Simulation summary

YCuAl<sub>2</sub> (space group Cmcm, no. 63)
functional: DFT (PBEsol)
N(E) within ~0.2 eV of E<sub>F</sub>: 0.393 states/eV per atom
VRH shear modulus G: 54.58 GPa
Young's modulus (Voigt–Reuss–Hill average): 136.7 GPa
ν<sub>H</sub>: 0.252
aggregate compressional wave velocity V<sub>P</sub>: 5.832 km/s
v<sub>t</sub> (polycrystal): 3.357 km/s

Cs<sub>2</sub>BiOF<sub>5</sub> (space group I4mm, no. 107)
functional: SevenNet-l3i5 (machine-learned potential)
remark: without LO-TO splitting
ω<sub>max</sub>(Γ): 583 cm-1

B<sub>3</sub>N<sub>2</sub>As (space group I-4m2, no. 119), ε_[001] = -3.6%, uniaxial
functional: DFT (r2SCAN)
lattice parameter a: 2.869 Å
cell length c: 11.71 Å
mass density: 4.664 g/cm^3
mean distance to the closest neighbouring atom: 1.697 Å
shortest N–neighbor distance in the first coordination shell: 1.648 Å
distance from nitrogen to the furthest atom in its first coordination sphere: 1.654 Å

CaLiAs (space group I4/mmm)
functional: DFT (r2SCAN)
N(E) within ~0.2 eV of E<sub>F</sub>: 0.083 states/eV per atom

V5Cu (space group Cmmm)
functional: DFT (r2SCAN)
mass density: 6.794 g/cm^3
mean distance to the closest neighbouring atom: 2.491 Å
lattice parameter a: 4.285 Å
unit-cell edge length b: 12.02 Å
cell length c: 3.021 Å
avg. NN distance at the Cu site (14 neighbors): 2.747 Å

ordered Zn<sub>0.5</sub>Cd<sub>0.5</sub>S (space group P-4m2, no. 115)
functional: r2SCAN+D4
average high-frequency dielectric constant: 5.497
isotropically averaged refractive index n(λ → ∞): 2.345

Sr2AuAs (space group R-3m)
functional: vdW-DF3-opt1
remark: without LO-TO splitting
ω<sub>max</sub>(Γ): 152 cm-1

Nb<sub>2</sub>VWAl<sub>2</sub> (space group C2/m, no. 12)
functional: HSE12s+SOC
atomic volume: 16 A^3/atom

Ti<sub>2</sub>RhPtGe<sub>2</sub> (space group P-6m2, no. 187)
functional: DFT (PBEsol)
incompressibility: 188 GPa

Sc<sub>2</sub>Si<sub>4</sub>O<sub>11</sub> (space group P-1, no. 2)
functional: MACE-MPA-0+D3(BJ) (machine-learned potential)
E<sub>form</sub>: -3.1 eV/atom

ordered GaP<sub>0.6</sub>Sb<sub>0.4</sub> (space group Imm2, no. 44)
functional: HISS
calculated bandgap energy: 1.2 eV

CaYTiPt<sub>2</sub> (space group I-4m2, no. 119)
functional: DFT (PBEsol)
elastic stiffness coefficient c<sub>33</sub>: 134.8 GPa
elastic stiffness coefficient c<sub>44</sub>: 20.61 GPa
direction-averaged Drude plasma frequency: 2.633 eV
intraband plasma frequency ω<sub>p</sub> (E ∥ ab): 2.713 eV
unscreened plasma frequency along c: 2.467 eV
(ρλ)_avg over directions: 18.88 10⁻¹⁶ Ω m²

Fe3SnAl2 (space group P4/mmm)
functional: PET-OMat-S (machine-learned potential)
incompressibility: 156 GPa

SrPbCu<sub>2</sub>As<sub>2</sub> (space group P-3m1, no. 164)
functional: DFT (PBEsol)
lowest ω<sub>opt</sub>(Γ) (< 0 if imaginary): 53.66 cm-1

ScHfIrCu (space group F-43m, no. 216)
functional: rSCAN
N(E) within ~0.2 eV of E<sub>F</sub>: 0.633 states/eV per atom
average electron speed at the Fermi level: 4.211 10⁵ m/s

GeS<sub>2</sub> (space group Pna2<sub>1</sub>, no. 33)
functional: DFT (PBEsol)
lowest ω<sub>opt</sub>(Γ) (< 0 if imaginary): 62.04 cm-1
average high-frequency dielectric constant: 6.389
isotropically averaged refractive index n(λ → ∞): 2.528
experiment: GeS2 (amorphous): refractive index = 2.2 (at 589 nm)

MnNi<sub>5</sub> (space group P2/m, no. 10)
functional: PBEsol+DMFT
maximum long-time d-shell magnetic moment in the paramagnetic phase: 3.488 μB
largest instantaneous d-shell magnetic moment: 3.659 μB

ordered Ga<sub>0.2</sub>Sc<sub>0.6</sub>Al<sub>0.2</sub>N (space group P1, no. 1)
functional: DFT (PBEsol)
atomic volume: 13 A^3/atom

Sn<sub>6</sub>SiC (space group P3m1, no. 156), +1.5% biaxial strain parallel to (0001), zero out-of-plane strain
functional: LAK
N(E) within ~0.2 eV of E<sub>F</sub>: 0.188 states/eV per atom

2H-WSe<sub>2</sub>, applied [11-20]–[0001] shear of +4.5%
functional: GFN1-xTB (tight binding)
remark: doubtful: it relaxed to a cell whose proportions differ from the given one's by over 8%; without LO-TO splitting
ω<sub>max</sub>(Γ): 311 cm-1
experiment: unstrained WSe2 (P63/mmc): highest zone-centre phonon = 310 cm⁻¹ (resonant Raman scattering)

CsK2AsO4 (space group I-42m), at 5 GPa
functional: r2SCAN+D4
lowest ω<sub>opt</sub>(Γ) (< 0 if imaginary): 53.00 cm-1
average high-frequency dielectric constant: 2.687
isotropically averaged refractive index n(λ → ∞): 1.639
extraordinary minus ordinary refractive index: -0.002

Ga2TeSe (space group Pm)
functional: rVV10
incompressibility: 28 GPa

SrMg4Sc (space group F-43m)
functional: hybrid DFT (HSE06)
atomic volume: 27 A^3/atom

MgZrRhAl (space group F-43m, no. 216)
functional: DFT (PBEsol)
atomic volume: 16 A^3/atom

SnPb3Se3Te (space group R3m)
functional: DFT (r2SCAN)
electron effective mass m*: 0.48 m_e

RbReCl<sub>6</sub> (space group R-3, no. 148), ε<sub>biax</sub> = +0.5% in the (10-10) plane
functional: DFT (r2SCAN)
cell length c: 8.631 Å
mass density: 3.693 g/cm^3
mean distance to the closest neighbouring atom: 2.469 Å
shortest Rb–neighbor distance in the first coordination shell: 3.516 Å
distance from rubidium to the furthest atom in its first coordination sphere: 3.651 Å
ε<sub>⊥</sub> (normal to the (10-10) plane): -0.472 %

K<sub>3</sub>SeO<sub>4</sub>H (space group P-43m, no. 215)
functional: hybrid DFT (HSE06)
calculated E<sub>g</sub>^dir: 4.839 eV

ordered Hg<sub>0.25</sub>Zn<sub>0.75</sub>S<sub>0.25</sub>Se<sub>0.75</sub> (space group Cm, no. 8)
functional: DD-RSH-CAM
calculated bandgap energy: 1.9 eV

Rb<sub>2</sub>SnHg<sub>2</sub>Te<sub>4</sub> (space group C2/m, no. 12)
functional: DFT (r2SCAN)
remark: without LO-TO splitting
ω<sub>max</sub>(Γ): 141 cm-1

ordered ScCuSTe<sub>0.5</sub>Se<sub>0.5</sub> (space group Cm, no. 8)
functional: DFT (r2SCAN)
remark: without LO-TO splitting
ω<sub>max</sub>(Γ): 311 cm-1

Ge<sub>5</sub>Si<sub>2</sub>C (space group Cmm2, no. 35), external pressure of 12 GPa
functional: hybrid DFT (HSE06)
lowest ω<sub>opt</sub>(Γ) (< 0 if imaginary): 79.41 cm-1

NbS2F2 (space group P-1), at 1 GPa
functional: rVV10
remark: without LO-TO splitting
ω<sub>max</sub>(Γ): 558 cm-1